First-principles data

GGA-PBEsol run on ThAu2Al2 [Cmme], Cd incorporated on the Au sublattice (Cd(Au)) (5-fold site), 1 out of 12 finished: N(E) within ~0.4 eV of EF = 0.403 states/eV per atom
GGA-PBE run on MgBe3O4 [Cm], (010) face, 5.7 Å thick film finished: γ_surf = 0.83 J/m²
PBE0@PBE run on wurtzite aluminum nitride finished: calculated bandgap energy = 6.17 eV; vs experiment: band gap 6.2 eV (wurtzite, 300 K, direct)
PET-OMAD-S (machine-learned potential) run on wolframite-type zinc tungstate finished: mean atomic volume = 10.9 Å3/atom; vs experiment: volume 11.07 Å³/atom (293 K, diffraction)
PET-OMat-S (machine-learned potential) run on CaCd2P2 [P-3m1], (11-20) surface, 8.6 Å film finished: γ_surf = 0.70 J/m²
DFT-LDA run on β-sodium disulfide [P6_3/mmc], Br incorporated on the S sublattice (Br(S)), 1 out of 16 (remark: doubtful: it includes the strain energy of another functional's geometry) finished: substitution energy = -0.57 eV
EAM (force field) run on Ru [Fm-3m], (311) surface, 13.5 Å film finished: γ_surf = 2.95 J/m²
GGA-PBE run on Hg2ZnTe3 [Cm], Al substituting for Zn, 1 in 5 finished: substitution energy = 0.18 eV
PET-MAD-S 1.6 (machine-learned potential) run on Ga2SiTe [P3m1], (11-20) face, 6.2 Å thick film finished: γ_surf = 0.64 J/m²
GGA-PBEsol run on ordered PbHf0.5Zr0.5O3 [Pmm2] finished: lattice parameter a = 4.109 angstrom, unit-cell edge length b = 8.221 angstrom, lattice constant c = 4.226 angstrom, calculated density = 9.074 g/cm³, mean nearest-neighbor separation = 2.130 angstrom, Zr–neighbour distance averaged over the 6 closest atoms = 2.093 angstrom
MACE-MPA-0 (machine-learned potential) run on Ge3Si3N8 [Imm2], neutral N interstitial, 28-atom cell, from the pure elements finished: E_f = 5.00 eV
GGA-PBE run on W2MoSi6 [C2/m], (001) face, 17.9 Å thick film finished: vacuum work function = 4.02 eV
GGA-PBEsol run on indium antimonide, (100)-cut slab, thickness t ≈ 8 Å finished: lattice parameter a = 3.223 angstrom, unit-cell edge length b = 6.005 angstrom, mean nearest-neighbor separation = 2.999 angstrom, distance between the outermost atomic planes = 5.773 angstrom
SevenNet-0 (machine-learned potential) run on Li2ScInO4 [I-4m2], (100) face, 10.6 Å thick film finished: γ_surf = 0.72 J/m²
HSE06@PBE run on Ba2H3NO6 [P-62m] finished: calculated bandgap energy = 4.76 eV
HSE run on cesium triiodide [Pnma], (001) face, 10.1 Å thick film finished: electron affinity χ = 3.76 eV
PBE+D3 run on silicon disulfide [P2_1/c], free-standing 2D crystal, 2L finished: ionisation energy = 6.18 eV
MACE-MPA-0 (machine-learned potential) run on ordered SrHf0.5Ti0.5O3 [I4/m] finished: mean atomic volume = 13.1 Å3/atom
PBE0 run on HfGe3Si4O16 [P1] (remark: doubtful: it includes the strain energy of another functional's geometry) finished: mixing energy relative to HfSiO4 and GeSiO4 in the P21 structure = 7.674 meV atom⁻¹
r²SCAN run on chalcopyrite zinc germanium arsenide [I-42d] finished: lattice parameter a = 5.682 angstrom, lattice constant c = 11.18 angstrom; vs experiment: a = 5.672, c = 11.153 Å (chalcopyrite, 298 K)
revPBE run on C54-titanium disilicide, (001) face, 10.7 Å thick film finished: N(E) within ~0.2 eV of EF = 0.607 states/eV per atom
GGA-PBE run on Sn3GeO8 [Pmmm], F substituting for O (site 1 of 4), 1 in 16 finished: substitution energy = -0.29 eV
GGA-PBE run on InGaAl2O6 [P-3m1], (10-10) surface, 5.5 Å film finished: electron affinity χ = 4.52 eV
GGA-PBEsol run on ordered YTa0.5Nb0.5O4 [P1], P incorporated on the O sublattice (P(O)) (site 3 of 8), 1 out of 16 finished: total magnetization of the cell = 1 μB, maximum atom-resolved spin moment = 0.212 μB
HSE06@PBE run on Ga3AlN4 [P3m1], (11-20) surface, 6.3 Å film finished: calculated bandgap energy = 3.31 eV; vs experiment: Al0.25Ga0.75N (alloy): optical gap 4.2 eV (film, nanostructure, 10 K, approximate absorption edge, waveguide layer in GaN quantum dot heterostructure, photoluminescence excitation)
GGA-PBEsol run on In3P2Sb [P3m1] (remark: doubtful) finished: isotropic shear modulus μ (Hill approximation) = 22.12 GPa, VRH-averaged elastic modulus E = 58.69 GPa, second-order elastic constant C11 = 86.73 GPa, second-order elastic constant C12 = 47.02 GPa, second-order elastic constant C13 = 32.97 GPa, second-order elastic constant C33 = 108.1 GPa
GGA-PBE run on Ca5CdO6 [P2/m] finished: mean atomic volume = 14.1 Å3/atom
WC run on lutetium tantalate [P2/c] finished: calculated widest band gap in the vicinity of the Fermi level = 4.360 eV, calculated HOMO-LUMO gap = 4.360 eV
GGA-PBE run on Pb2MgMoO6 [I4/m] (remark: doubtful) finished: hole effective mass mh* harmonically averaged over directions = 0.733 m₀
r²SCAN run on GeSi2 [Cm], neutral Li interstitial (Li(i)), supercell size: 36 atoms, chemical potential limit: Ge-rich (remark: doubtful: it includes the strain energy of another functional's geometry) finished: E_f = 0.32 eV
r2SCAN+D3(BJ) run on Hf2SnS6 [C2/m], free-standing 2D crystal, 1-layer slab finished: mean nearest-neighbor separation = 2.521 angstrom, distance between the outermost atomic planes = 3.041 angstrom, lattice parameter a = 3.630 angstrom, unit-cell edge length b = 19.00 angstrom
HSE06+D3(BJ) run on GeSiO4 [C2221] finished: calculated widest band gap in the vicinity of the Fermi level = 6.307 eV, calculated HOMO-LUMO gap = 6.307 eV